Simulation summary

## MoGaAl<sub>4</sub> (space group P6<sub>3</sub>22, No. 182)
DFT (r2SCAN) results
shear modulus: 99 GPa
Young's modulus: 236 GPa

## Na<sub>4</sub>Al<sub>3</sub>Ge<sub>3</sub>O<sub>12</sub>I sodalite
DFT (r2SCAN) results
net magnetic moment: 0.00 μB/atom

## ZnPt<sub>2</sub>O<sub>3</sub> (space group I-4m2, No. 119), temperature: 300
DFT (r2SCAN) results
lattice thermal conductivity along c at 300 K by the Boltzmann equation in r2SCAN: 16.36 W/(m K)

## La<sub>2</sub>W<sub>3</sub>O<sub>12</sub> (space group Ia-3d, No. 230)
r2SCAN0 results
remark: without LO-TO splitting
highest zone-center phonon frequency: 1027 cm-1
measured: La2W3O12 (alpha, modulated scheelite-type, C2/c): highest zone-centre phonon = 950 cm⁻¹ (powder, 300 K, Raman scattering)

## LaSbS4 (space group Pc)
hybrid DFT (HSE06) results
calculated least direct gap: 1.05 eV
density: 4.69 g/cm³
energy above competing phases: 80 meV/atom

## Cs<sub>2</sub>Hf<sub>3</sub>O<sub>6</sub>(O<sub>2</sub>) (space group Immm, No. 71)
r2SCAN0 results
calculated least direct gap: 3.12 eV
density: 5.63 g/cm³
energy above competing phases: 105 meV/atom

## Na<sub>3</sub>Mn<sub>6</sub>Ga<sub>2</sub>As<sub>6</sub>Te<sub>2</sub> (space group P-3m1, No. 164)
DFT (r2SCAN) results
density: 4.45 g/cm³
energy above competing phases: 112 meV/atom
cohesive energy: 3.14 eV/atom
states at Fermi level: 0.11 per eV per atom

## MnO<sub>2</sub> (space group Pa-3, No. 205)
derived from harmonic phonons (r2SCAN+U, with PBEsol+U's Born charges) results
harmonic heat capacity per volume at 298 K by r2SCAN+U: 3.35 MJ/(m³·K)

## In<sub>3</sub>BrCl<sub>3</sub> (space group Pm-3m, No. 221)
r2SCAN+rVV10 results
shear modulus: 5 GPa
Young's modulus: 15 GPa

## La3Cu3Sb4 (space group I-43d)
derived from AMSET without the carriers' screening of phonons (r2SCAN's bands fitted to HSE06's, with spin-orbit coupling), and from the phonons' Boltzmann equation (r2SCAN) results
peak figure of merit with electrons at 300 K for the calculated lattice: 0.24

## rock salt LaO
r2SCAN+rVV10 results
formation energy: -3.13 eV/atom

## LaCoSb<sub>2</sub> (space group P4/nmm, No. 129)
DFT (LDA) results
remark: the magnetic order is undecided
net magnetic moment: 0.00 μB/atom